Relaxed structures from a DFT study of Co on Sc's site in Sc2O3 (Ia-3)

They can include metastable forms and reference structures, such as a clean host or a free molecule. Learned potentials proposed many of the starting structures, and made any amorphous part.

A periodic cell (CoO96Sc63, charge +2, atomic moments summing to 1.9 μB), relaxed in r2SCAN:
160
Lattice="-9.8336 -9.8336 0 -9.8336 0 -9.8336 0 -9.8336 -9.8336" pbc="T T T"
O -11.078 -11.034 -18.899
O -13.802 -13.342 -18.391
O -16.053 -15.692 -18.274
Sc -12.64 -14.738 -17.209
Sc -11.917 -9.854 -17.209
Sc -14.758 -12.294 -16.862
Sc -9.786 -7.373 -16.851
O -13.448 -10.769 -16.162
O -16.045 -13.809 -16.143
O -10.772 -11.231 -16.093
O -8.539 -8.905 -16.135
O -15.69 -18.273 -16.049
O -13.809 -16.141 -16.045
O -11.23 -8.547 -15.764
O -18.273 -16.05 -15.692
O -13.364 -13.46 -15.695
Sc -12.295 -16.861 -14.757
Sc -14.753 -14.752 -14.753
Sc -12.297 -11.948 -14.757
Sc -17.209 -12.64 -14.738
Sc -9.83 -9.84 -14.746
Sc -7.366 -7.73 -14.733
O -13.342 -18.39 -13.801
O -16.143 -16.043 -13.809
O -11.232 -13.467 -13.816
O -8.448 -11.124 -13.816
O -13.352 -8.549 -13.82
O -10.774 -16.159 -13.451
O -15.696 -13.362 -13.462
O -13.815 -11.234 -13.47
O -8.902 -8.447 -13.467
O -10.77 -6.315 -13.468
O -13.463 -15.694 -13.364
O -8.548 -13.821 -13.35
O -11.124 -10.773 -13.38
O -6.199 -8.896 -13.353
O -18.391 -13.802 -13.342
Sc -14.739 -17.209 -12.641
Sc -9.835 -12.296 -12.644
Sc -16.861 -14.757 -12.294
Sc -11.95 -14.752 -12.3
Sc -2.81 -9.877 -12.295
Sc -12.643 -9.836 -12.297
Sc -7.727 -9.836 -12.289
Sc -11.938 -4.936 -12.3
Sc -9.862 -17.209 -11.918
Sc -14.757 -12.298 -11.949
Sc -4.933 -12.299 -11.94
Sc -9.83 -7.379 -11.938
O -8.547 -15.763 -11.229
O -13.47 -13.813 -11.234
O -16.096 -10.774 -11.229
O -6.198 -10.766 -11.221
O -11.123 -8.895 -11.23
O -8.543 -5.853 -11.218
O -11.051 -18.881 -11.094
O -10.775 -13.374 -11.125
O -8.895 -11.231 -11.123
O -13.815 -8.449 -11.123
O -3.913 -8.437 -11.12
O -5.847 -6.316 -11.119
O -10.756 -3.524 -11.126
O -18.908 -11.087 -11.024
O -11.235 -16.081 -10.776
O -16.159 -13.452 -10.771
O -6.313 -13.469 -10.771
O -13.38 -11.124 -10.775
O -3.526 -11.128 -10.759
O -8.435 -8.545 -10.77
O -11.221 -6.198 -10.765
Sc -12.295 -2.813 -9.878
Sc -7.372 -16.855 -9.789
Sc -9.842 -14.745 -9.835
Sc -12.298 -12.642 -9.835
Sc -17.208 -11.921 -9.844
Sc -7.378 -11.94 -9.831
Sc -14.747 -9.832 -9.84
Sc -9.834 -9.834 -9.834
Sc -4.92 -9.836 -9.827
Sc -12.289 -7.728 -9.835
Sc -2.459 -7.746 -9.823
Sc -7.369 -7.026 -9.832
Sc -9.825 -4.922 -9.832
Sc -4.917 -4.917 -9.834
O -8.446 -13.47 -8.901
O -11.232 -11.123 -8.896
O -16.141 -8.539 -8.908
O -6.287 -8.544 -8.892
O -13.354 -6.199 -8.896
O -3.508 -6.216 -8.896
O -8.432 -3.587 -8.891
O -0.758 -8.582 -8.643
O -8.617 -0.786 -8.573
O -8.911 -16.144 -8.541
O -13.82 -13.352 -8.548
O -15.755 -11.23 -8.547
O -5.852 -11.219 -8.543
O -10.772 -8.437 -8.544
O -8.892 -6.293 -8.542
O -11.124 -13.815 -8.449
O -8.544 -10.772 -8.436
O -13.469 -8.901 -8.446
O -3.571 -8.893 -8.438
O -6.197 -5.855 -8.433
O -11.12 -3.905 -8.438
Sc -9.837 -12.289 -7.728
Sc -14.734 -7.368 -7.727
Sc -4.91 -7.37 -7.718
Sc -9.805 -2.459 -7.749
Sc -7.729 -14.732 -7.367
Sc -16.857 -9.791 -7.372
Sc -11.94 -9.831 -7.378
Sc -7.024 -9.832 -7.37
Sc -7.717 -4.916 -7.367
Sc -2.806 -4.911 -7.373
Sc -9.832 -7.372 -7.023
Sc -4.928 -2.459 -7.026
O -13.468 -10.772 -6.314
O -8.543 -8.894 -6.287
O -1.276 -5.866 -6.325
O -11.119 -5.847 -6.317
O -6.204 -3.974 -6.303
O -8.897 -13.353 -6.198
O -10.765 -11.221 -6.2
O -5.852 -8.434 -6.197
O -3.972 -6.306 -6.205
O -8.893 -3.509 -6.215
O -11.219 -8.544 -5.851
O -8.435 -6.201 -5.851
O -3.524 -3.624 -5.858
O -6.325 -1.278 -5.865
O -6.315 -11.119 -5.847
Sc -12.301 -11.938 -4.934
Sc -9.837 -9.827 -4.92
Sc -4.917 -9.834 -4.917
Sc -7.37 -7.719 -4.91
Sc -2.458 -7.028 -4.929
Sc -9.834 -4.917 -4.917
Sc -4.914 -4.915 -4.914
Sc 0 -4.917 -4.917
Sc -7.372 -2.807 -4.91
Sc -4.917 0 -4.917
O -6.303 -6.207 -3.972
O -1.394 -3.618 -3.975
O -8.437 -11.12 -3.904
O -8.895 -8.437 -3.574
O -5.858 -3.527 -3.622
O -3.977 -1.395 -3.618
O -11.128 -10.763 -3.532
O -6.218 -8.898 -3.505
O -3.622 -5.859 -3.524
Sc -9.881 -12.295 -2.816
Sc -4.91 -7.374 -2.805
Sc -7.75 -9.814 -2.458
Sc -7.027 -4.93 -2.458
O -3.614 -3.975 -1.393
O -5.865 -6.326 -1.276
O -8.589 -8.634 -0.768
Sc -4.917 -4.917 0
Co 0 0 0

A periodic cell (CoO96Sc63, charge -2, atomic moments summing to 2 μB), relaxed in r2SCAN:
160
Lattice="-9.8336 -9.8336 0 -9.8336 0 -9.8336 0 -9.8336 -9.8336" pbc="T T T"
Co -19.663 -19.658 -19.659
O -11.313 -11.171 -18.65
O -13.819 -13.361 -18.377
O -16.027 -15.68 -18.261
Sc -11.912 -9.823 -17.252
Sc -12.641 -14.747 -17.214
Sc -14.736 -12.283 -16.857
Sc -9.84 -7.394 -16.877
O -16.032 -13.806 -16.138
O -13.457 -10.765 -16.136
O -8.538 -8.886 -16.128
O -15.681 -18.261 -16.026
O -13.807 -16.139 -16.032
O -10.756 -11.222 -16.013
O -18.262 -16.027 -15.681
O -13.349 -13.457 -15.686
O -11.212 -8.541 -15.65
Sc -12.284 -11.927 -14.757
Sc -9.83 -9.828 -14.756
Sc -7.374 -7.721 -14.752
Sc -12.283 -16.857 -14.735
Sc -14.746 -14.745 -14.745
Sc -17.214 -12.64 -14.748
O -13.361 -18.377 -13.818
O -16.139 -16.032 -13.807
O -11.226 -13.457 -13.81
O -8.434 -11.124 -13.804
O -13.36 -8.545 -13.809
O -10.764 -16.136 -13.457
O -15.686 -13.348 -13.457
O -13.811 -11.226 -13.457
O -8.889 -8.436 -13.452
O -10.772 -6.313 -13.46
O -18.377 -13.819 -13.361
O -8.545 -13.81 -13.36
O -6.208 -8.895 -13.354
O -13.457 -15.687 -13.349
O -11.119 -10.769 -13.344
Sc -14.747 -17.214 -12.64
Sc -9.834 -12.292 -12.645
Sc -11.927 -14.756 -12.284
Sc -16.856 -14.735 -12.283
Sc -12.645 -9.834 -12.292
Sc -7.727 -9.834 -12.293
Sc -2.789 -9.827 -12.274
Sc -11.947 -4.914 -12.293
Sc -9.824 -17.252 -11.911
Sc -14.756 -12.284 -11.927
Sc -4.915 -12.293 -11.947
Sc -9.834 -7.375 -11.941
O -11.172 -18.649 -11.312
O -8.541 -15.651 -11.212
O -13.457 -13.811 -11.225
O -18.649 -11.313 -11.172
O -16.012 -10.756 -11.223
O -6.215 -10.778 -11.232
O -11.12 -8.898 -11.226
O -8.544 -5.863 -11.233
O -10.769 -13.344 -11.119
O -8.899 -11.226 -11.12
O -4.018 -8.456 -11.126
O -13.804 -8.435 -11.123
O -5.858 -6.307 -11.122
O -10.781 -3.538 -11.129
O -11.222 -16.013 -10.756
O -16.137 -13.457 -10.764
O -6.314 -13.46 -10.772
O -13.344 -11.119 -10.769
O -3.539 -11.13 -10.782
O -8.441 -8.548 -10.769
O -11.232 -6.215 -10.779
Sc -7.394 -16.878 -9.84
Sc -9.828 -14.756 -9.83
Sc -12.292 -12.645 -9.834
Sc -17.252 -11.911 -9.824
Sc -7.375 -11.941 -9.834
Sc -14.756 -9.83 -9.828
Sc -9.834 -9.834 -9.834
Sc -4.912 -9.837 -9.839
Sc -2.416 -7.756 -9.844
Sc -12.293 -7.727 -9.834
Sc -7.376 -7.022 -9.834
Sc -9.84 -4.911 -9.837
Sc -4.917 -4.917 -9.834
Sc -12.275 -2.79 -9.826
O -8.436 -13.452 -8.888
O -11.227 -11.12 -8.899
O -16.128 -8.538 -8.886
O -6.324 -8.548 -8.898
O -13.354 -6.208 -8.896
O -3.532 -6.21 -8.903
O -8.446 -3.654 -8.911
O -8.887 -16.128 -8.538
O -13.81 -13.36 -8.545
O -15.651 -11.212 -8.541
O -5.863 -11.233 -8.544
O -10.769 -8.441 -8.547
O -1.02 -8.353 -8.495
O -8.899 -6.323 -8.549
O -11.127 -4.017 -8.455
O -11.124 -13.804 -8.434
O -8.548 -10.769 -8.441
O -13.453 -8.889 -8.435
O -3.655 -8.912 -8.445
O -6.211 -5.857 -8.442
O -8.496 -1.018 -8.355
Sc -9.845 -2.416 -7.756
Sc -9.834 -12.293 -7.726
Sc -14.753 -7.374 -7.721
Sc -4.911 -7.384 -7.741
Sc -7.721 -14.753 -7.374
Sc -16.879 -9.84 -7.394
Sc -11.941 -9.833 -7.375
Sc -7.023 -9.833 -7.375
Sc -7.741 -4.911 -7.384
Sc -2.811 -4.932 -7.384
Sc -9.834 -7.375 -7.022
Sc -4.921 -2.453 -7.027
O -13.46 -10.772 -6.313
O -8.549 -8.899 -6.323
O -11.123 -5.858 -6.308
O -1.291 -5.848 -6.306
O -6.21 -3.981 -6.319
O -8.896 -13.354 -6.207
O -10.779 -11.231 -6.215
O -5.857 -8.442 -6.21
O -3.982 -6.319 -6.21
O -8.903 -3.531 -6.21
O -6.308 -11.122 -5.858
O -11.233 -8.544 -5.863
O -8.442 -6.211 -5.857
O -3.529 -3.636 -5.861
O -6.307 -1.291 -5.849
Sc -12.294 -11.947 -4.915
Sc -9.838 -9.839 -4.911
Sc -4.917 -9.834 -4.917
Sc -7.384 -7.741 -4.91
Sc -2.453 -7.027 -4.92
Sc -9.834 -4.917 -4.917
Sc -4.922 -4.922 -4.922
Sc 0 -4.917 -4.917
Sc -7.385 -2.811 -4.932
Sc -4.917 0 -4.917
O -8.456 -11.127 -4.017
O -6.319 -6.21 -3.981
O -1.406 -3.641 -3.986
O -8.912 -8.446 -3.655
O -5.861 -3.529 -3.636
O -3.987 -1.406 -3.641
O -11.13 -10.781 -3.539
O -6.211 -8.903 -3.531
O -3.636 -5.861 -3.529
Sc -9.827 -12.274 -2.789
Sc -4.932 -7.385 -2.811
Sc -7.027 -4.92 -2.453
Sc -7.756 -9.844 -2.416
O -3.641 -3.987 -1.406
O -5.849 -6.306 -1.291
O -8.354 -8.496 -1.018
Sc -4.917 -4.917 0

A periodic cell (CoO96Sc63, charge -1, atomic moments summing to 2.9 μB), relaxed in r2SCAN:
160
Lattice="-9.8336 -9.8336 0 -9.8336 0 -9.8336 0 -9.8336 -9.8336" pbc="T T T"
O -11.246 -11.132 -18.712
O -13.813 -13.354 -18.381
O -16.035 -15.687 -18.27
Sc -12.643 -14.745 -17.211
Sc -11.916 -9.836 -17.24
Sc -14.743 -12.286 -16.858
Sc -9.839 -7.39 -16.873
O -16.036 -13.807 -16.142
O -13.456 -10.768 -16.144
O -8.543 -8.893 -16.138
O -15.687 -18.271 -16.036
O -13.808 -16.142 -16.037
O -10.763 -11.226 -16.033
O -18.27 -16.035 -15.687
O -13.353 -13.46 -15.686
O -11.222 -8.544 -15.678
Sc -14.75 -14.75 -14.75
Sc -12.288 -11.934 -14.756
Sc -9.835 -9.831 -14.754
Sc -7.374 -7.723 -14.754
Sc -12.287 -16.858 -14.744
Sc -17.211 -12.642 -14.746
O -13.354 -18.38 -13.812
O -16.142 -16.036 -13.808
O -11.228 -13.461 -13.812
O -8.439 -11.121 -13.81
O -13.357 -8.545 -13.812
O -10.767 -16.146 -13.457
O -15.686 -13.354 -13.46
O -13.812 -11.228 -13.46
O -8.894 -8.439 -13.459
O -10.772 -6.312 -13.463
O -13.459 -15.687 -13.355
O -18.38 -13.813 -13.355
O -8.544 -13.813 -13.357
O -11.122 -10.77 -13.351
O -6.205 -8.894 -13.355
Sc -14.745 -17.211 -12.642
Sc -9.834 -12.293 -12.646
Sc -11.933 -14.757 -12.288
Sc -16.857 -14.743 -12.287
Sc -12.646 -9.834 -12.292
Sc -7.725 -9.833 -12.293
Sc -2.792 -9.828 -12.277
Sc -11.944 -4.913 -12.294
Sc -9.834 -17.24 -11.918
Sc -14.756 -12.288 -11.933
Sc -4.913 -12.293 -11.945
Sc -9.833 -7.374 -11.941
O -11.13 -18.712 -11.242
O -8.544 -15.682 -11.223
O -13.46 -13.813 -11.228
O -16.032 -10.762 -11.227
O -6.207 -10.773 -11.229
O -11.122 -8.896 -11.227
O -8.546 -5.857 -11.228
O -10.77 -13.353 -11.122
O -18.71 -11.244 -11.139
O -8.896 -11.227 -11.122
O -13.81 -8.439 -11.12
O -3.986 -8.444 -11.123
O -5.854 -6.31 -11.122
O -10.775 -3.529 -11.124
O -11.226 -16.035 -10.764
O -16.145 -13.456 -10.768
O -6.312 -13.462 -10.773
O -13.352 -11.122 -10.77
O -3.529 -11.124 -10.777
O -8.439 -8.545 -10.77
O -11.228 -6.207 -10.773
Sc -7.39 -16.875 -9.839
Sc -9.831 -14.756 -9.835
Sc -12.292 -12.647 -9.834
Sc -17.241 -11.915 -9.839
Sc -7.374 -11.942 -9.834
Sc -14.755 -9.835 -9.831
Sc -9.833 -9.834 -9.834
Sc -4.912 -9.832 -9.836
Sc -2.426 -7.752 -9.828
Sc -12.293 -7.725 -9.833
Sc -7.375 -7.02 -9.834
Sc -9.836 -4.911 -9.832
Sc -4.917 -4.917 -9.834
Sc -12.277 -2.792 -9.829
O -8.439 -13.46 -8.894
O -11.228 -11.122 -8.897
O -16.138 -8.543 -8.891
O -6.315 -8.545 -8.898
O -13.355 -6.205 -8.895
O -3.522 -6.211 -8.899
O -8.441 -3.632 -8.903
O -8.892 -16.138 -8.543
O -13.813 -13.357 -8.545
O -15.681 -11.223 -8.545
O -5.857 -11.229 -8.547
O -10.77 -8.44 -8.545
O -0.957 -8.423 -8.528
O -8.897 -6.314 -8.545
O -11.121 -13.81 -8.439
O -8.545 -10.771 -8.441
O -13.46 -8.894 -8.439
O -3.635 -8.905 -8.44
O -6.207 -5.854 -8.439
O -11.123 -3.985 -8.444
O -8.537 -0.955 -8.426
Sc -9.833 -12.293 -7.726
Sc -14.754 -7.374 -7.723
Sc -4.911 -7.379 -7.734
Sc -9.832 -2.428 -7.749
Sc -7.723 -14.754 -7.374
Sc -16.875 -9.839 -7.39
Sc -11.942 -9.834 -7.375
Sc -7.021 -9.833 -7.376
Sc -7.734 -4.91 -7.38
Sc -2.809 -4.924 -7.38
Sc -9.833 -7.374 -7.022
Sc -4.922 -2.456 -7.026
O -13.462 -10.773 -6.312
O -8.545 -8.897 -6.316
O -11.122 -5.854 -6.31
O -1.287 -5.854 -6.313
O -6.208 -3.98 -6.313
O -8.895 -13.355 -6.205
O -10.773 -11.228 -6.208
O -5.855 -8.439 -6.207
O -3.981 -6.313 -6.208
O -8.9 -3.521 -6.21
O -6.309 -11.122 -5.856
O -11.228 -8.546 -5.858
O -8.439 -6.206 -5.856
O -3.525 -3.631 -5.86
O -6.313 -1.287 -5.855
Sc -12.293 -11.944 -4.914
Sc -9.832 -9.836 -4.913
Sc -4.917 -9.834 -4.917
Sc -7.379 -7.734 -4.911
Sc -2.456 -7.025 -4.922
Sc -9.833 -4.917 -4.917
Sc -4.917 -4.917 -4.917
Sc 0 -4.917 -4.917
Sc -7.38 -2.809 -4.924
Sc -4.917 0 -4.917
O -8.445 -11.123 -3.989
O -6.314 -6.207 -3.981
O -1.397 -3.632 -3.981
O -8.904 -8.44 -3.635
O -5.859 -3.525 -3.631
O -3.98 -1.396 -3.632
O -11.124 -10.775 -3.53
O -6.211 -8.899 -3.523
O -3.631 -5.86 -3.525
Sc -9.828 -12.277 -2.794
Sc -4.924 -7.381 -2.809
Sc -7.024 -4.922 -2.456
Sc -7.751 -9.831 -2.427
O -3.631 -3.98 -1.397
O -5.854 -6.313 -1.287
O -8.42 -8.535 -0.955
Sc -4.917 -4.917 0
Co 0 0 0

A periodic cell (CoO96Sc63, charge +1, atomic moments summing to 1 μB), relaxed in r2SCAN:
160
Lattice="-9.8336 -9.8336 0 -9.8336 0 -9.8336 0 -9.8336 -9.8336" pbc="T T T"
O -11.097 -11.053 -18.874
O -13.802 -13.343 -18.387
O -16.045 -15.69 -18.27
Sc -12.637 -14.739 -17.211
Sc -11.9 -9.853 -17.228
Sc -14.751 -12.29 -16.859
Sc -9.8 -7.383 -16.863
O -13.449 -10.771 -16.159
O -16.042 -13.807 -16.141
O -10.77 -11.23 -16.077
O -8.539 -8.903 -16.132
O -15.69 -18.27 -16.045
O -13.809 -16.141 -16.042
O -18.27 -16.044 -15.69
O -13.359 -13.463 -15.694
O -11.228 -8.55 -15.74
Sc -12.291 -16.858 -14.752
Sc -14.75 -14.75 -14.751
Sc -12.295 -11.944 -14.759
Sc -17.211 -12.636 -14.74
Sc -9.833 -9.838 -14.749
Sc -7.371 -7.727 -14.738
O -13.343 -18.387 -13.802
O -16.141 -16.041 -13.809
O -11.231 -13.466 -13.814
O -8.447 -11.125 -13.812
O -13.353 -8.549 -13.816
O -10.771 -16.159 -13.451
O -15.693 -13.359 -13.463
O -13.814 -11.231 -13.466
O -8.901 -8.445 -13.463
O -10.77 -6.314 -13.467
O -13.463 -15.694 -13.36
O -8.55 -13.817 -13.351
O -11.124 -10.774 -13.372
O -6.2 -8.896 -13.354
O -18.386 -13.803 -13.343
Sc -14.739 -17.212 -12.637
Sc -9.837 -12.295 -12.642
Sc -16.858 -14.752 -12.29
Sc -11.944 -14.758 -12.296
Sc -2.802 -9.868 -12.283
Sc -12.642 -9.837 -12.295
Sc -7.727 -9.835 -12.29
Sc -11.939 -4.929 -12.296
Sc -9.855 -17.23 -11.904
Sc -14.76 -12.295 -11.944
Sc -4.928 -12.296 -11.939
Sc -9.832 -7.376 -11.939
O -8.549 -15.744 -11.228
O -13.467 -13.814 -11.232
O -16.081 -10.771 -11.23
O -6.202 -10.765 -11.222
O -11.122 -8.896 -11.229
O -8.541 -5.855 -11.22
O -11.051 -18.868 -11.107
O -10.774 -13.372 -11.123
O -8.896 -11.229 -11.122
O -18.868 -11.108 -11.053
O -13.813 -8.447 -11.124
O -3.924 -8.438 -11.118
O -5.85 -6.315 -11.117
O -10.762 -3.535 -11.129
O -11.232 -16.075 -10.772
O -16.159 -13.45 -10.77
O -6.313 -13.467 -10.77
O -13.374 -11.124 -10.774
O -3.533 -11.128 -10.762
O -8.437 -8.545 -10.77
O -11.222 -6.204 -10.766
Sc -17.231 -11.905 -9.851
Sc -12.282 -2.803 -9.868
Sc -7.385 -16.864 -9.799
Sc -9.838 -14.75 -9.834
Sc -12.296 -12.642 -9.837
Sc -7.376 -11.939 -9.832
Sc -14.752 -9.834 -9.838
Sc -9.834 -9.834 -9.833
Sc -4.915 -9.833 -9.829
Sc -2.436 -7.762 -9.815
Sc -12.291 -7.728 -9.835
Sc -7.371 -7.025 -9.83
Sc -9.829 -4.917 -9.833
Sc -4.917 -4.917 -9.833
O -8.445 -13.463 -8.901
O -11.23 -11.122 -8.897
O -16.134 -8.539 -8.905
O -6.293 -8.543 -8.893
O -13.354 -6.2 -8.896
O -3.507 -6.217 -8.896
O -8.435 -3.592 -8.895
O -0.799 -8.559 -8.613
O -8.616 -0.799 -8.56
O -8.905 -16.132 -8.538
O -13.818 -13.352 -8.549
O -15.743 -11.229 -8.549
O -5.854 -11.22 -8.542
O -10.771 -8.438 -8.545
O -8.893 -6.295 -8.543
O -11.126 -13.812 -8.447
O -8.545 -10.771 -8.438
O -13.465 -8.902 -8.445
O -3.586 -8.896 -8.436
O -6.199 -5.854 -8.435
O -11.118 -3.923 -8.439
Sc -9.812 -2.437 -7.763
Sc -9.835 -12.29 -7.728
Sc -14.739 -7.371 -7.728
Sc -4.907 -7.372 -7.722
Sc -7.728 -14.738 -7.371
Sc -16.865 -9.799 -7.384
Sc -11.939 -9.832 -7.376
Sc -7.025 -9.83 -7.372
Sc -7.722 -4.909 -7.371
Sc -2.809 -4.915 -7.376
Sc -9.83 -7.372 -7.025
Sc -4.928 -2.455 -7.03
O -13.467 -10.771 -6.313
O -8.543 -8.893 -6.295
O -1.281 -5.864 -6.323
O -11.117 -5.85 -6.315
O -6.203 -3.973 -6.307
O -8.897 -13.353 -6.2
O -10.766 -11.222 -6.203
O -5.853 -8.436 -6.2
O -3.974 -6.308 -6.203
O -8.896 -3.508 -6.216
O -6.314 -11.118 -5.851
O -11.22 -8.542 -5.854
O -8.436 -6.201 -5.853
O -3.526 -3.626 -5.858
O -6.324 -1.28 -5.865
Sc -12.296 -11.939 -4.929
Sc -9.834 -9.829 -4.918
Sc -4.917 -9.834 -4.917
Sc -7.372 -7.723 -4.907
Sc -2.456 -7.03 -4.926
Sc -9.834 -4.917 -4.917
Sc -4.917 -4.917 -4.916
Sc 0 -4.917 -4.917
Sc -7.376 -2.809 -4.915
Sc -4.917 0 -4.917
O -6.308 -6.204 -3.973
O -1.397 -3.623 -3.977
O -8.439 -11.117 -3.926
O -8.897 -8.436 -3.59
O -5.858 -3.526 -3.624
O -3.977 -1.397 -3.622
O -11.128 -10.764 -3.534
O -6.218 -8.896 -3.508
O -3.625 -5.859 -3.526
Sc -9.867 -12.284 -2.804
Sc -4.917 -7.377 -2.808
Sc -7.03 -4.928 -2.455
Sc -7.767 -9.814 -2.439
O -3.622 -3.977 -1.397
O -5.865 -6.324 -1.28
O -8.57 -8.614 -0.793
Sc -4.917 -4.917 0
Co 0 0 0

A periodic cell (CoO48Sc31, charge +3, net moment 3 μB), relaxed in HSE06 with forces of up to 0.22 eV/Å left:
80
Lattice="0 0 -9.8336 0 9.8336 0 9.8336 0 0" pbc="T T T"
Sc 7.381 2.079 -9.817
Sc 2.459 2.833 -9.78
O 8.626 8.665 -9.107
O 3.54 1.294 -8.924
O 1.396 6.249 -8.896
O 6.338 3.64 -8.796
O 9.04 1.256 -8.623
O 5.88 6.354 -8.582
O 1.231 9.04 -8.579
O 6.246 0.921 -8.468
O 0.921 3.563 -8.526
O 3.613 3.974 -8.452
O 8.558 5.972 -8.47
O 3.913 8.454 -8.549
Sc 4.904 2.419 -7.818
Sc 0.055 7.401 -7.753
Sc 7.115 5.045 -7.457
Sc 2.809 0.049 -7.377
Sc 2.103 4.939 -7.356
Sc 7.746 9.825 -7.365
Sc 0.044 2.461 -7.018
Sc 4.891 7.381 -7.044
O 1.32 0.945 -6.273
O 8.464 3.959 -6.317
O 3.62 5.868 -6.29
O 8.893 8.447 -6.277
O 6.213 8.871 -6.33
O 4.011 1.443 -6.216
O 0.931 6.327 -6.214
O 5.782 3.344 -6.143
O 8.469 1.279 -5.912
O 1.356 3.625 -5.854
O 6.298 6.145 -5.897
O 3.505 8.577 -5.872
Sc 2.46 2.125 -4.881
Sc 7.443 2.755 -4.854
Sc 9.827 4.931 -4.91
Sc 4.887 4.973 -4.859
Sc 2.447 7.039 -4.909
Sc 7.366 7.708 -4.949
Sc 0.011 9.822 -4.92
Sc 4.923 9.828 -4.915
O 6.329 1.269 -3.964
O 3.54 3.635 -3.971
O 8.434 6.206 -3.979
O 1.383 8.541 -3.91
O 0.935 1.383 -3.563
O 8.907 3.504 -3.605
O 6.217 3.958 -3.551
O 3.96 6.305 -3.621
O 5.858 8.433 -3.636
O 8.527 8.893 -3.576
O 3.618 0.942 -3.523
O 1.271 5.858 -3.519
Sc 4.93 2.459 -2.799
Sc 9.777 7.366 -2.823
Sc 2.085 0.004 -2.471
Sc 2.793 4.899 -2.454
Sc 7.715 4.893 -2.469
Sc 7.02 9.776 -2.479
Sc 9.809 2.456 -2.071
Sc 4.89 7.369 -2.118
O 1.289 3.9 -1.375
O 6.21 5.857 -1.399
O 3.582 8.89 -1.398
O 8.61 0.797 -1.25
O 5.928 1.386 -1.292
O 3.975 3.515 -1.272
O 8.9 6.277 -1.312
O 0.785 8.58 -1.21
O 6.278 8.533 -0.95
O 8.432 3.587 -0.925
O 3.513 6.209 -0.944
O 1.211 1.18 -0.733
Sc 7.365 7.034 -0.098
Co 0.001 0.003 -0.003
Sc 0.012 4.921 -0.011
Sc 4.903 4.938 -0.007
Sc 2.464 7.75 -0.018
Sc 4.918 9.822 -0.024

A periodic cell (CoO48Sc31, charge +2, net moment 2 μB), relaxed in HSE06:
80
Lattice="0 0 -9.8336 0 9.8336 0 9.8336 0 0" pbc="T T T"
Sc 7.366 2.084 -9.827
Sc 2.473 2.822 -9.777
O 8.592 8.634 -9.063
O 3.559 1.304 -8.9
O 6.324 3.621 -8.898
O 1.386 6.253 -8.896
O 9.064 1.237 -8.643
O 5.858 6.325 -8.562
O 1.206 9.049 -8.584
O 6.258 0.939 -8.451
O 0.933 3.558 -8.53
O 8.54 5.93 -8.459
O 3.908 8.454 -8.543
O 3.621 3.978 -8.441
Sc 0.015 7.369 -7.751
Sc 4.943 2.476 -7.722
Sc 2.82 0.054 -7.363
Sc 2.114 4.944 -7.36
Sc 7.028 4.937 -7.378
Sc 7.747 9.818 -7.37
Sc 0.058 2.472 -7.012
Sc 4.897 7.372 -7.031
O 1.305 0.935 -6.274
O 8.558 3.974 -6.328
O 3.62 5.867 -6.297
O 8.893 8.447 -6.259
O 6.212 8.894 -6.328
O 3.978 1.395 -6.213
O 5.868 3.539 -6.215
O 0.937 6.324 -6.214
O 8.454 1.292 -5.934
O 1.393 3.623 -5.859
O 6.294 6.213 -5.87
O 3.509 8.558 -5.86
Sc 4.916 0 -4.919
Sc 9.832 -0.001 -4.919
Sc 2.475 2.114 -4.893
Sc 7.373 2.804 -4.938
Sc 4.916 4.917 -4.92
Sc 9.833 4.916 -4.919
Sc 2.458 7.028 -4.901
Sc 7.357 7.719 -4.945
O 6.322 1.276 -3.978
O 3.538 3.621 -3.968
O 8.438 6.209 -3.98
O 1.378 8.541 -3.905
O 0.938 1.386 -3.58
O 8.894 3.509 -3.624
O 3.963 6.294 -3.623
O 5.853 8.439 -3.626
O 8.526 8.899 -3.564
O 3.619 0.938 -3.512
O 6.211 3.965 -3.542
O 1.273 5.859 -3.51
Sc 4.934 2.46 -2.807
Sc 9.773 7.362 -2.826
Sc 2.083 0.015 -2.469
Sc 2.802 4.896 -2.461
Sc 7.716 4.89 -2.479
Sc 7.011 9.779 -2.475
Sc 9.816 2.464 -2.088
Sc 4.889 7.357 -2.116
O 1.29 3.902 -1.379
O 6.209 5.855 -1.398
O 3.573 8.894 -1.388
O 8.624 0.784 -1.254
O 5.924 1.379 -1.295
O 3.973 3.509 -1.276
O 8.899 6.275 -1.309
O 0.769 8.594 -1.196
O 8.445 3.58 -0.942
O 3.507 6.211 -0.941
O 6.272 8.529 -0.938
O 1.238 1.198 -0.775
Sc 7.359 7.011 -0.062
Sc 4.915 -0.001 -0.003
Co 9.833 0 -0.002
Sc 4.916 4.917 -0.002
Sc 9.832 4.917 -0.002
Sc 2.465 7.749 -0.011
